LiGaO2 in Pna21 | optB86b-vdW | stiffness matrix element C33: 156 GPa | stiffness matrix element C44: 48.3 GPa | stiffness matrix element C66: 49.8 GPa
cubic perovskite SrTiO3 | B3LYP (remark: the highest of several) | LO(Γ) frequency: 759 cm^-1
vacancy-ordered double perovskite Rb2SnBr6 in Fm-3m | r2SCAN | a: 10.769 Å [lab value: a = 10.678 Å (powder X-ray diffraction)]
In4Te3 (indium telluride) in Pnnm | optB86b-vdW | computed minimum vertical gap between the valence and conduction bands: 0.09 eV [lab value: band gap 0.48 eV]